tetragonal K<sub>2</sub>WF<sub>4</sub>Cl<sub>2</sub> (P4/mmm); GGA-PBE; volume per atom 22.0 Å³ per atom
wurtzite MgS (P63mc); PET-MAD-S 1.6 (machine-learned potential); volume per atom 22.7 Å³ per atom; vs observed: MgS (Fm-3m): volume = 17.61 Å³/atom (diffraction)
monoclinic TaCr<sub>5</sub>N<sub>6</sub> (tantalum chromium nitride) (Cm); GGA-PBE; electronic density of states near the Fermi level (within about 0.4 eV) 0.636 states/eV per atom; degree of spin polarisation around E<sub>F</sub> 4.79 %; maximum site-projected spin moment 0.597 μ_B
cubic Ag<sub>3</sub>CdNiSe<sub>4</sub> (silver cadmium nickel selenide) (P-43m), antiferromagnetic order between adjacent (111) planes; GGA-PBE; net spin moment 0.00 μB/atom
trigonal CdZnSeTe (P3m1); GGA-PBEsol (remark: doubtful: it includes the strain energy of another functional's geometry); formation energy from the elements -0.44 eV atom⁻¹
orthorhombic LiAlZr2O6 (Pmm2); rigid-ion Morse (force field) (remark: without LO-TO splitting); top zone-centre optical mode 949 cm-1
beta-LiAl (Fd-3m); GGA-PBE; lattice constant a 6.355 Å; mass density 1.756 g/cc; nearest-neighbor distance averaged over all atoms 2.752 Å; shortest Li–X distance (X in the first shell) 2.752 Å; distance from lithium to the furthest atom in its first coordination sphere 2.752 Å; vs observed: a = 6.38 Å (δ, precipitate in Al-Li alloys), density = 1.725 g/cm³ (δ, cubic)
tetragonal LiInTe<sub>2</sub> (lithium indium telluride) (P-4m2); revPBE; electron band mass 0.14 m₀
orthorhombic SiGe (Pmm2), +0.8% equibiaxial strain in (001); GGA-PBE; strain energy per atom 1.158 meV per atom; average in-plane stress (tensile positive) 1.106 GPa
GaSe (gallium selenide), ultrathin sheet, in-plane uniaxial ε = +3%, ⊥ shortest lattice translation, other dimensions kept constant; PBE+D3; strain energy per atom 6.156 meV per atom; σ<sub>2D</sub> (uniaxial, tensile positive) 2.037 N/m
Bi2VAsO8 (I-4); r2SCAN0; calculated bandgap 4.59 eV
orthorhombic W<sub>2</sub>SSe<sub>3</sub> (Pmn2<sub>1</sub>), -2.25% equibiaxial strain in (001); PBE+D3(BJ); volume per atom 18.6 Å³ per atom